Computed values

orthorhombic ordered SnS1.5Te0.5 [Ima2], substitutional Sb impurity at the Sn site (next to 4 S and 2 Te), 1 in 8 by vdW-DF-cx (remark: doubtful) => net spin magnetic moment per cell 0.126 Bohr magnetons, maximum spin magnetic moment on a single atom 0.045 Bohr magnetons
trigonal InAs [P3m1], neutral interstitial Li atom, 36-atom cell, from the pure elements by DFT (PBE) (remark: doubtful) => ΔEf -0.28 eV
rhombohedral Bi2Se3 [R-3m], atomically thin sheet, 1 layer by PBEsol+D3 => E_vac − E_VBM 5.91 eV
monoclinic ordered Hf0.5Zr0.5O2 [C2/m], substitutional Sb impurity at the Zr site, 25% Sb by r²SCAN+D3(BJ) => net spin magnetic moment per cell 1 Bohr magnetons, maximum spin magnetic moment on a single atom 0.159 Bohr magnetons
tetragonal AgCuAl(100) surface [I4mm], 14.2 Å film by DFT (PBE) => theoretical band gap Eg 0.00 eV
rutile GeO2 [P42/mnm], substitutional P impurity at the O site, 1 in 16 by HSEsol (remark: doubtful: the step to a band edge, which was taken from another method's bands, may not hold here) => theoretical width of the largest electronic gap close to EF 0.901 eV, theoretical energy gap between occupied and unoccupied states 0.901 eV [observed: undoped GeO2 (rutile, P42/mnm): band gap = 4.68 eV (10 K, optical absorption)]
orthorhombic Fe3CoB2(110) surface [Fmm2], 5.3 Å film by DFT-LDA => theoretical band gap Eg 0.00 eV
orthorhombic ordered In0.5Al0.5P0.75As0.25 [Amm2], neutral vacant Al site (next to 2 As and 2 P), 32-atom cell by DFT (PBE) (remark: doubtful) => net spin magnetic moment per cell 1.03 Bohr magnetons, maximum spin magnetic moment on a single atom 0.109 Bohr magnetons
Bi2Sb2SeTe5 [Pm], sheet, 1 layer by PET-OMat-S+D3(BJ) (machine-learned potential) => ΔEf -0.13 eV atom⁻¹
YMn6Sn2Si2Ge2 [P6/mmm] by MACE-MPA-0 (machine-learned potential) => θD^el 438.6 K
triclinic ordered MgSn0.25Si0.25Ge0.5O3 [P1] by DFT (PBEsol) => mean interatomic distance between silicon and its 6 nearest neighbouring atoms 1.879 angstrom
orthorhombic VGeSn(010) surface [Fdd2], 6.7 Å film by DFT (PBE) (remark: doubtful) => DOS near EF (about ±0.2 eV) 0.901 states/eV per atom, spin polarization ratio near the Fermi energy 15.73 %, maximum spin magnetic moment on a single atom 1.645 Bohr magnetons